Computed values

* M-YTaO4 (space group C2/c), Cd substituting for Ta, 1 in 4: DD-RSH-CAM theoretical widest gap near the Fermi level 2.422 eV, theoretical gap between filled and empty levels 1.148 eV, net spin moment of the cell 3 μB, largest spin moment on one atom 0.768 μB [lab value: undoped YTaO4 (C2/c): band gap 5.0 eV (transmittance)]
* Al4Ti2Y (space group I4/mmm, No. 139): DFT (PBEsol) energy of formation -0.44 eV per atom
* SrGaAlSe4 (space group P4/nbm), (100) surface, 3.8 Å film: TASK electron affinity 2.45 eV
* CaLaSi2 (space group Cmcm), (001) surface, 9.8 Å film: MACE-MPA-0 (machine-learned potential) surface energy 0.97 J/m²
* Cu3Ge4PtSr2 (space group C222, No. 21), Al at the Ge position (Al_Ge) (site 3 of 3), 1 in 12: hybrid DFT (HSE06) substitution energy -0.02 eV
* Ge2LaPdSi (space group I4mm, No. 107): DFT (PBEsol) energy of formation -0.77 eV per atom
* GeNi2Pt4Si2 (space group Pm, No. 6), Sb at the Si position (Sb_Si) (site 2 of 2), 1 in 8: DFT (PBEsol) density of states within about 0.4 eV of the Fermi level 0.260 states/eV per atom
* AlAs4Ga10InP8 (space group Cm, No. 8): hybrid DFT (HSE06) (remark: doubtful: it includes the strain energy of another functional's geometry) energy of mixing from InGa5P4As2 and AlGa5P4As2 in the P3m1 structure -2.083 meV/atom
* C2HfN2Ti3 (space group R-3m, No. 166), S at the N position (S_N), 1 in 8: r²SCAN+SOC density of states within about 0.4 eV of the Fermi level 0.314 states/eV per atom
* As2BK3 (space group C2/c, No. 15), (110) facet, 19.0 Å film: hybrid DFT (HSE06) theoretical smallest direct gap 1.982 eV
* IrLa3Ni2Zn3 (space group P-62m, No. 189), (10-10) facet, 12.3 Å film: DFT (PBEsol) work function 2.72 eV
* Ba2NiO6Os (space group Fm-3m, No. 225), N at the O position (N_O), 1 in 24: hybrid DFT (HSE06) (remark: doubtful: it includes the strain energy of another functional's geometry) substitution energy 2.02 eV
* MgSe4Te2Zn5 (space group P31m, No. 157), (10-10) facet, 18.5 Å film: PET-OMAD-S (machine-learned potential) surface energy 0.29 J/m²
* Ag2Br2Cl3Cs3 (space group I4/mmm, No. 139), (100) facet, 5.1 Å film: BEEF-vdW ionization potential 5.67 eV
* CuNbO3 (space group P-1), (010) surface, 4.5 Å film: hybrid DFT (HSE06) ionization potential 6.38 eV
* HfN6Nb3Ta2 (space group P-6m2, No. 187), neutral C interstitial (C_i), 48-atom cell: DFT (r2SCAN) density of states within about 0.4 eV of the Fermi level 0.218 states/eV per atom
* rock salt InSe, (001) facet, 17.4 Å film: HSE12s density of states within about 0.2 eV of the Fermi level 0.376 states/eV per atom
* InGaSe2 (space group Pmm2): r²SCAN+D3(BJ) energy of formation -0.65 eV per atom
* RhV4 (space group C2/m, No. 12), (010) facet, 6.2 Å film: SevenNet-l3i5 (machine-learned potential) surface energy 2.23 J/m²
* GeHfO3 (space group R3m, No. 160), vanadium at the Hf position, 1 in 9: DFT (PBEsol) (remark: doubtful) substitution energy 3.87 eV
* Al4Co2PtRu (space group R-3m, No. 166), (11-20) facet, 10.3 Å film: DFT (PBEsol) mean distance to the nearest neighbour 2.472 Å, distance between the film's outermost nuclei 8.562 Å, shortest distance between two atoms 2.397 Å
* CdI2-type NiO2, Zn at the Ni position (Zn_Ni), 11.1% Zn: RS-DDH theoretical gap between filled and empty levels 0.868 eV, net spin moment of the cell 2 μB, largest spin moment on one atom 0.310 μB
* GaMg2N4Sb (space group Pmc21, No. 26): optB88-vdW mean electron mass 0.15 electron masses
* Cl6Cs2Zr (space group Fm-3m, No. 225): DFT (r2SCAN) volume 32.0 Å³ per atom [lab value: volume 31.50 Å³/atom (diffraction)]